Computed values

Formula	Symmetry	System	expt.	Functional	Remark	Result
PbBi₂Te₄	I4̄m2	-	PbBi2Te4 (R-3m): formation enthalpy = -168.5 kJ/mol (298 K)	PBE	-	formation enthalpy -0.13 eV per atom
4H-SiC	-	-	band gap = 3.27 eV (4H)	PBE0@PBE	-	theoretical band gap 3.84 eV
Ti₅SiN₈	R3̄m	-	-	PBE	-	atomic volume 10.6 Å^3/atom
MnTe	Cmc2₁	+1.5% [010] uniaxial strain	-	RPBE	-	net magnetization 0.00 μB/atom
Pb₂CGe	R3m	+3.6% shear deformation between [0001] and [11̄00]	-	PBE+D3	doubtful	average vF 8.059 10⁵ m/s
MnFe₂Pt₂Ni₇	Pmmm	-	-	WC	-	net magnetization 1.20 μB/atom
YSc₄N₅	Immm	biaxial ε∥ = -3%, (001) plane	-	PBE	-	atomic volume 11.6 Å^3/atom
Mn₆ZnGeC₂	P4/mmm	-	-	revPBE	-	net magnetization 0.76 μB/atom
Sc₂RuBiO₆	R3	-	-	PBEsol	-	density of states within about 0.2 eV of the Fermi energy 0.482 states/eV per atom; spin polarisation in the vicinity of the Fermi level -97.40 %; largest local magnetic moment (spin contribution) 0.808 μ_B
Ga₃N₂As	P3m1	-	-	PET-MAD-S 1.6 (machine-learned potential)	-	atomic volume 14.6 Å^3/atom
TiNb	Cmmm	-	-	PBE	-	theoretical band gap 0.00 eV
alpha-BeCl₂	-	under biaxial strain of +3.6% in the (001) plane, other dimensions fixed	-	r2SCAN	-	theoretical direct gap Eg,dir 7.429 eV
ordered Si₀.₁₂₅Ge₀.₈₇₅	P3m1	-	-	PBEsol	-	D_calc 4.941 g/cm3; average nearest-neighbor distance 2.441 angstrom; lattice parameter a 3.987 angstrom; unit-cell parameter c 13.09 angstrom; average distance from the Si site to its 4 nearest neighbors 2.429 angstrom
orthorhombic perovskite BaTiO₃	-	biaxial ε∥ = +0.75%, (010) plane	unstrained BaTiO3 (Amm2): volume = 12.85 Å³/atom (diffraction)	PET-OMat-S+D3(BJ) (machine-learned potential)	-	atomic volume 13.3 Å^3/atom
L10 PtPd	P4/mmm	biaxial ε∥ = -0.75%, (001) plane	-	PBE	without LO-TO splitting	highest phonon wavenumber at q = 0 (without LO–TO splitting) 200 cm^-1
ordered Ba₀.₅Sr₀.₅TiO₃	I4mm	-	-	mBJ	doubtful: the cell's symmetry or starting geometry may have kept it from a lower structure	electron effective mass m* 0.88 m_e